r2SCAN+rVV10 run on monoclinic Y4Te5S in C2/m, no. 12 finished: shear modulus of elasticity = 22 GPa, modulus of elasticity = 55 GPa
HSE run on scheelite ScVO4 finished: computed smallest direct band-gap energy Eg,dir = 3.98 eV [experiment: ScVO4 (I41/amd): optical gap = 3.49 eV (77 K, lowest band of the luminescence excitation spectrum)]
r2SCAN+rVV10 run on orthorhombic NiPd2Te2 in Ibam, no. 72 finished: bulk modulus B = 107 GPa
r2SCAN+U ΔSCF, scaled to measurement run on rhombohedral Sr3Ga2O6 in R-3, no. 148, site: Sr2 (remark: in a strongly distorted host) finished: predicted lowest Ce³⁺ 4f → 5d excitation energy = 3.14 eV
HSE run on orthorhombic Pr2Zr3O8Br2 in Pbcn, no. 60 (remark: 4f levels left out) finished: computed band gap = 5.13 eV
G₀W₀@r2SCAN run on cubic Cs2SCl6 in Fm-3m, no. 225 finished: computed direct–fundamental quasiparticle gap difference (G₀W₀, electron–hole interaction neglected) = 0.25 eV
r²SCAN run on Zn3BeS4 in I-42m, (102) surface finished: r²SCAN adsorption energy E_ads of molecularly adsorbed H2 = -0.07 eV
r2SCAN+rVV10 run on Ba2HgI6 in P21/c finished: bulk modulus B = 21 GPa
G0W0 with spin-orbit coupling run on SrZnSe2 in P-4m2 finished: computed band gap = 2.50 eV
RPBE run on ZnInGeAs3 in Cm (remark: +1.42 eV on another face) finished: nitrogen adsorption energy calculated with the RPBE functional = 1.70 eV
r2SCAN+rVV10 run on tetragonal InAs2Te in P4/mmm, no. 123 finished: theoretical density = 6.66 g/cc, signed distance to the hull of all other phases (positive above) = 238 meV/atom, cohesive energy = 2.81 eV/atom, total density of states (TDOS) at EF = 0.40 per eV per atom
HSE run on Y16SnC7S8 in P-1 finished: formation enthalpy = -1.39 eV/atom
r2SCANh run on monoclinic SnGeTe2 in Pm, no. 6 finished: computed smallest direct band-gap energy Eg,dir = 0.49 eV, computed electronic band gap Eg with SOC included = 0.37 eV, theoretical density = 5.98 g/cc, signed distance to the hull of all other phases (positive above) = 39 meV/atom
r²SCAN run on Ba3Zn2Al in C2/c, (131) surface finished: surface formation energy = 0.51 J/m²
r2SCAN, against HSE06's band edges run on tetragonal Ag2CuPSe4 in I-4, no. 82, interstitial Al atom (Al_i) finished: deepest defect energy level (above the VBM or below the CBM, whichever is closer) = 0.62 eV
r²SCAN run on Ca2Ge3O8 in C2/m finished: hydrogenic donor ionization energy ED = 71.2 meV, hydrogenic donor radius = 10.0 Å, static dielectric constant for point-charge screening = 10.1
r²SCAN run on Be15RuO16 in Cm finished: volume per atom = 7.3 Å^3/atom
r²SCAN run on monoclinic LaCuTeS(11-1) slab in P21/c, no. 14 finished: surface formation energy = 0.49 J/m²
GGA-PBEsol run on MnP-type IrSi in Pnma finished: volume per atom = 14.0 Å^3/atom [experiment: volume = 13.99 Å³/atom (diffraction)]
GGA-PBEsol run on hexagonal URuGa in P-62m, no. 189 finished: total magnetic moment per atom = 0.48 Bohr magnetons per atom
r²SCAN run on HfMn6Sn6 in P6/mmm finished: theoretical density = 8.34 g/cc, signed distance to the hull of all other phases (positive above) = 13 meV/atom, cohesive energy = 3.58 eV/atom, total density of states (TDOS) at EF = 0.77 per eV per atom
the study of doping limits (r2SCAN+rVV10, against HSE06's band edges) run on CdCN2 in R-3m finished: depth of the n-type pinning level below the bottom of the conduction band = 0.96 eV, p-type doping limit above the VBM = 0.36 eV
r²SCAN run on NiAs-type ZrTe finished: volume per atom = 24.1 Å^3/atom [experiment: volume = 22.49 Å³/atom (diffraction)]
r²SCAN run on Y4Te3S2 in C2/m, (101) surface finished: WF = 3.12 eV